First-principles data

1. rhombohedral double perovskite Ba2BiTaO6, Ir-for-Ta substitution (Ir_Ta), 1 in every 4 substituted: r2SCAN+rVV10 theoretical largest energy gap near the Fermi level 1.404 eV, theoretical gap between the highest occupied and lowest unoccupied levels 0.296 eV [observed: Ba2BiTaO6 (R-3): band gap 3.2 eV (film, 40 nm, optical absorption)]